DFT results

- zinc-blende silicon carbide: PBE+D2 (remark: doubtful: it includes the strain energy of another functional's geometry) enthalpy of formation -0.30 eV per atom [measured: formation enthalpy = -73.1 kJ/mol (give or take 0.033, at 298 K)]
- PbZnSiSe<sub>4</sub> (space group I-4): PBEsol enthalpy of formation -0.39 eV per atom
- CdCu<sub>3</sub>O<sub>4</sub> (space group Pm), at 10 GPa: PBEsol DOS at E<sub>F</sub> 0.575 states/eV per atom
- CdGeSe2 (space group P4mm): rVV10 wavenumber of the lowest-lying optical phonon at the Brillouin zone centre (negative if imaginary) -97.28 1/cm